At the GGA-PBEsol level, MgSnGe2N4 [Cm] (-1.2% isotropic strain within the (001) plane) shows a length of lattice vector a of 8.822 Å, a unit-cell parameter b of 5.509 Å, a cell parameter along the c axis of 5.126 Å, a volumetric mass density of 5.452 g/cm3, a mean distance to the closest neighbouring atom of 1.903 Å and a shortest bond length from N to its first coordination sphere of 1.813 Å. According to GGA-PBE, ordered Sn0.5Si0.5O2 [C2221] (+0.8% axial strain in the [100] direction) has a length of lattice vector a of 7.493 Å, a unit-cell parameter b of 7.424 Å, a cell parameter along the c axis of 7.561 Å, a volumetric mass density of 3.329 g/cm3, a mean distance to the closest neighbouring atom of 1.693 Å and a shortest bond length from Si to its first coordination sphere of 1.640 Å. At the GGA-PBEsol level, Co9WTa2 [R3m] shows a length of lattice vector a of 5.069 Å, a cell parameter along the c axis of 18.42 Å, a volumetric mass density of 13.08 g/cm3 and a mean distance to the closest neighbouring atom of 2.451 Å. At the GGA-PBEsol level, CoFe2Mn2 [Cm] (+1.2% isotropic strain within the (001) plane) (remark: doubtful) shows a length of lattice vector a of 8.164 Å, a unit-cell parameter b of 2.444 Å, a cell parameter along the c axis of 5.960 Å, a volumetric mass density of 9.037 g/cm3, a mean distance to the closest neighbouring atom of 2.424 Å and a shortest bond length from Fe to its first coordination sphere of 2.415 Å. According to PBE+U, VNaKF5 [Cmcm] has a length of lattice vector a of 5.932 Å, a unit-cell parameter b of 14.32 Å and a cell parameter along the c axis of 5.932 Å. According to GGA-PBE, TiNb [Cmmm] (+1% biaxial strain in the (010) plane) has a length of lattice vector a of 3.295 Å, a unit-cell parameter b of 4.576 Å, a cell parameter along the c axis of 4.688 Å, a volumetric mass density of 6.616 g/cm3, a mean distance to the closest neighbouring atom of 2.819 Å and a shortest bond length from Ti to its first coordination sphere of 2.819 Å. At the GGA-PBE level, Pb2ZrTiO6 [Pmm2] shows a length of lattice vector a of 4.029 Å, a unit-cell parameter b of 7.974 Å, a cell parameter along the c axis of 4.464 Å, a volumetric mass density of 7.520 g/cm3, a mean distance to the closest neighbouring atom of 2.041 Å and a shortest bond length from Ti to its first coordination sphere of 1.749 Å. At the GGA-PBE level, Sn2CdMgO6 [R3] (+2% isotropic strain within the (0001) plane) shows a length of lattice vector a of 5.564 Å, a cell parameter along the c axis of 14.41 Å, a volumetric mass density of 6.060 g/cm3, a mean distance to the closest neighbouring atom of 2.115 Å, a shortest bond length from O to its first coordination sphere of 2.092 Å and a longest O bond length in the first coordination shell of 2.254 Å. At the GGA-PBEsol level, AlGaO3 [Pmn21] shows a length of lattice vector a of 3.059 Å, a unit-cell parameter b of 4.699 Å, a cell parameter along the c axis of 9.871 Å, a volumetric mass density of 3.387 g/cm3 and a mean distance to the closest neighbouring atom of 1.742 Å. According to GGA-PBEsol, PbCdSSe [R3m] has a length of lattice vector a of 4.076 Å, a cell parameter along the c axis of 19.92 Å, a volumetric mass density of 7.486 g/cm3, a mean distance to the closest neighbouring atom of 2.815 Å, a shortest bond length from Pb to its first coordination sphere of 2.959 Å and a longest Pb bond length in the first coordination shell of 3.008 Å. At the rev-vdW-DF2 level, MoSeTe [P-6m2] (+1% biaxial strain in the (0001) plane) shows a length of lattice vector a of 3.449 Å, a cell parameter along the c axis of 13.47 Å, a volumetric mass density of 7.236 g/cm3, a mean distance to the closest neighbouring atom of 2.645 Å, a shortest bond length from Te to its first coordination sphere of 2.717 Å and a longest Te bond length in the first coordination shell of 2.717 Å. According to GGA-PBE, BST 50/50 [P4/mmm] (-1% isotropic strain within the (110) plane) has a length of lattice vector a of 3.980 Å, a cell parameter along the c axis of 7.892 Å, a volumetric mass density of 5.535 g/cm3, a mean distance to the closest neighbouring atom of 2.132 Å, a shortest bond length from O to its first coordination sphere of 1.934 Å and a longest O bond length in the first coordination shell of 2.012 Å. At the GGA-PBEsol level, WC-type molybdenum monophosphide shows a length of lattice vector a of 3.211 Å, a cell parameter along the c axis of 3.173 Å, a volumetric mass density of 7.440 g/cm3, a mean distance to the closest neighbouring atom of 2.440 Å and a shortest Mo nearest-neighbor distance of 2.440 Å. In the lab, it shows a = 3.226 Å (WC-type hexagonal, single crystal, 300 K, single-crystal X-ray diffraction) and a density of 7.34 g/cm³ (hexagonal, 298 K). At the GGA-PBEsol level, nickel monoxide [R-3m] shows a length of lattice vector a of 2.923 Å, a cell parameter along the c axis of 7.090 Å, a volumetric mass density of 7.093 g/cm3, a mean distance to the closest neighbouring atom of 2.060 Å, a shortest bond length from O to its first coordination sphere of 2.060 Å and a longest O bond length in the first coordination shell of 2.060 Å. Measurements on NiO (R-3m) find a = 4.18 Å (NaCl type, rhombohedrally distorted) and a density of 6.79 g/cm³ (trigonal, 296 K, X-ray density). According to GGA-PBEsol, InBNSb [R3m] (+0.75% uniaxial strain along [11-20]) has a length of lattice vector a of 3.616 Å, a cell parameter along the c axis of 18.08 Å, a volumetric mass density of 6.327 g/cm3, a mean distance to the closest neighbouring atom of 1.886 Å, a shortest bond length from N to its first coordination sphere of 1.514 Å and a longest N bond length in the first coordination shell of 1.514 Å. At the LDA level, cubic BaPbO3 [Pm-3m] shows a length of lattice vector a of 4.252 Å, a volumetric mass density of 8.481 g/cm3 and a mean distance to the closest neighbouring atom of 2.302 Å. Measurements on it find a = 4.273 Å (cubic perovskite) and a density of 8.3 g/cm³ (perovskite). According to GGA-PBE, Bi3Ga2In [I-4m2] (+2% isotropic strain within the (001) plane) has a length of lattice vector a of 4.745 Å, a cell parameter along the c axis of 19.37 Å, a volumetric mass density of 6.710 g/cm3, a mean distance to the closest neighbouring atom of 2.850 Å, a shortest bond length from In to its first coordination sphere of 2.951 Å and a longest In bond length in the first coordination shell of 2.951 Å. At the rev-vdW-DF2 level, GeSnBr2I2 [R3m] (+2.4% axial strain in the [1-100] direction) shows a length of lattice vector a of 4.325 Å, a cell parameter along the c axis of 39.59 Å, a volumetric mass density of 4.771 g/cm3, a mean distance to the closest neighbouring atom of 2.987 Å, a shortest bond length from I to its first coordination sphere of 3.010 Å and a longest I bond length in the first coordination shell of 3.176 Å. According to GGA-PBEsol, ordered Na0.5Li0.5S [P3m1] has a length of lattice vector a of 4.220 Å, a cell parameter along the c axis of 9.839 Å, a volumetric mass density of 2.058 g/cm3 and a mean distance to the closest neighbouring atom of 2.443 Å. According to GGA-PBE, L12 Ni3Pt [Pm-3m] (P = 8 GPa) has a length of lattice vector a of 3.612 Å, a volumetric mass density of 13.08 g/cm3, a mean distance to the closest neighbouring atom of 2.554 Å, a shortest bond length from Ni to its first coordination sphere of 2.554 Å, a longest Ni bond length in the first coordination shell of 2.554 Å and a relative change in volume ΔV/V0 of -3.462 %. Measurements on Ni3Pt (cP4, Pm-3m) at ambient pressure find a = 3.67 Å. According to r²SCAN, ordered W0.5Mo0.5 [Ama2] (-1.2% axial strain in the [010] direction) has a length of lattice vector a of 5.041 Å, a unit-cell parameter b of 7.060 Å, a cell parameter along the c axis of 7.198 Å, a volumetric mass density of 14.51 g/cm3, a mean distance to the closest neighbouring atom of 2.588 Å and a shortest bond length from W to its first coordination sphere of 2.520 Å. At the GGA-PBE level, Sr2TiPbO6 [P4/mmm] (at 1.5 GPa) shows a length of lattice vector a of 4.114 Å, a cell parameter along the c axis of 8.177 Å, a volumetric mass density of 6.316 g/cm3, a mean distance to the closest neighbouring atom of 2.158 Å, a shortest bond length from Pb to its first coordination sphere of 2.057 Å and a longest Pb bond length in the first coordination shell of 2.187 Å. At the GGA-PBEsol level, 4H-elemental silicon shows a length of lattice vector a of 3.836 Å, a cell parameter along the c axis of 12.59 Å, a volumetric mass density of 2.326 g/cm3 and a mean distance to the closest neighbouring atom of 2.350 Å. In experiments on it, a = 3.837, c = 12.586 Å (4-layer polytype, synchrotron X-ray diffraction). In experiments on Si (Fd-3m), the density is 2.35 g/cm³ (298 K). At the GGA-PBE level, ordered Hf0.75Zr0.25N [I4/mmm] (+1.2% isotropic strain within the (110) plane) shows a length of lattice vector a of 4.565 Å, a cell parameter along the c axis of 9.216 Å, a volumetric mass density of 11.81 g/cm3, a mean distance to the closest neighbouring atom of 2.277 Å, a shortest bond length from N to its first coordination sphere of 2.268 Å and a longest N bond length in the first coordination shell of 2.340 Å. At the GGA-PBEsol level, ordered Ta0.5Nb0.5N [P-6m2] (-1.2% isotropic strain within the (0001) plane) shows a length of lattice vector a of 2.893 Å, a cell parameter along the c axis of 5.753 Å, a volumetric mass density of 12.02 g/cm3, a mean distance to the closest neighbouring atom of 2.203 Å, a shortest bond length from Ta to its first coordination sphere of 2.203 Å and a longest Ta bond length in the first coordination shell of 2.203 Å. According to GGA-PBEsol, WSnO5 [Pmn21] has a length of lattice vector a of 3.797 Å, a unit-cell parameter b of 3.858 Å, a cell parameter along the c axis of 13.45 Å, a volumetric mass density of 6.446 g/cm3 and a mean distance to the closest neighbouring atom of 1.887 Å. At the LDA level, ordered Hf0.25Ti0.75Se2 [P-4m2] (P = 1 GPa) shows a length of lattice vector a of 4.391 Å, a cell parameter along the c axis of 12.71 Å, a volumetric mass density of 6.461 g/cm3, a mean distance to the closest neighbouring atom of 2.546 Å and a mean Ti-site bond distance (CN = 8) of 2.705 Å. At the r²SCAN level, Zn2CdSeTe2 [Cm] (+1.2% isotropic strain within the (010) plane) shows a length of lattice vector a of 14.50 Å, a unit-cell parameter b of 4.264 Å, a cell parameter along the c axis of 6.185 Å, a volumetric mass density of 5.523 g/cm3, a mean distance to the closest neighbouring atom of 2.577 Å and a shortest bond length from Se to its first coordination sphere of 2.475 Å. At the GGA-PBE level, rutile hafnium dioxide [P42/mnm] (P = 6 GPa) shows a length of lattice vector a of 4.808 Å, a cell parameter along the c axis of 3.207 Å, a volumetric mass density of 9.431 g/cm3, a mean distance to the closest neighbouring atom of 2.073 Å, a shortest bond length from O to its first coordination sphere of 2.073 Å and a longest O bond length in the first coordination shell of 2.081 Å. When HfO2 (tetragonal, P42/nmc) at ambient pressure is measured, the density is 10.01 g/cm³ (high-temperature phase). At the GGA-PBE level, CsCl-type RuTi (P = 4.5 GPa) shows a length of lattice vector a of 3.060 Å, a volumetric mass density of 8.633 g/cm3, a mean distance to the closest neighbouring atom of 2.650 Å, a shortest bond length from Ru to its first coordination sphere of 2.650 Å, a longest Ru bond length in the first coordination shell of 2.650 Å and a relative change in volume ΔV/V0 of -2.008 %. As measured, RuTi (CsCl type, Pm-3m) at ambient pressure has a = 3.06 Å. At the GGA-PBEsol level, B2 cobalt monoaluminide [Pm-3m] shows a length of lattice vector a of 2.823 Å, a volumetric mass density of 6.344 g/cm3, a mean distance to the closest neighbouring atom of 2.444 Å, a shortest bond length from Al to its first coordination sphere of 2.444 Å and a longest Al bond length in the first coordination shell of 2.444 Å. Experiment gives it a = 2.855 Å (CsCl type) and a density of 6.07 g/cm³ (pycnometric). At the GGA-PBEsol level, monoclinic lithium metavanadate [C2/c] shows a length of lattice vector a of 10.23 Å, a unit-cell parameter b of 8.303 Å, a cell parameter along the c axis of 5.826 Å, a volumetric mass density of 3.054 g/cm3, a mean distance to the closest neighbouring atom of 1.738 Å and a lattice angle β of the conventional cell of 111.5 °. When it is measured, a = 10.155, b = 8.421, c = 5.881 Å (powder XRD, on the paper's own axes) and the density is 3.0005 g/cm³ (monoclinic).